Ba3Sb2O8 [R-3m], -2.4% biaxial strain in the (0001) plane
functional: HSE
remark: without LO-TO splitting
top optical phonon: 791 cm-1

AlN, +2.25% shear strain between [0001] and [1-100]
functional: r²SCAN
remark: without LO-TO splitting
top optical phonon: 743 cm-1
expt.: AlN (F-43m): highest zone-centre phonon 646 cm⁻¹ (film, infrared spectroscopic ellipsometry)

InSb, +2% biaxial strain in the (001) plane
functional: r²SCAN
remark: without LO-TO splitting
top optical phonon: 170 cm-1
expt.: unstrained InSb (zincblende, F-43m): highest zone-centre phonon 179.6 cm⁻¹ (300 K, polarized micro-Raman)

Pb3O4 [Pbam], -0.75% biaxial strain in the (100) plane
functional: GGA-PBEsol
remark: without LO-TO splitting
top optical phonon: 500 cm-1
expt.: unstrained Pb3O4 (minium, P42/mbc): highest zone-centre phonon 548 cm⁻¹ (powder, 295 K, micro-Raman)

Cd2Zn2SeTe3 [R3m, No. 160]
functional: PET-OMAD-S (machine-learned potential)
remark: without LO-TO splitting
top optical phonon: 195 cm-1

ordered Mg0.5Zn0.5O [I41/amd, No. 141], on the lattice of MgNiO2
functional: HSE
remark: without LO-TO splitting
top optical phonon: 549 cm-1

Mo2ZrS3Te3 [P3m1, No. 156], on the lattice of Hf2ZrS3Te3
functional: rVV10
remark: without LO-TO splitting
top optical phonon: 290 cm-1

In5AlN6 [P3m1, No. 156]
functional: PET-MAD-S 1.6 (machine-learned potential)
remark: without LO-TO splitting
top optical phonon: 760 cm-1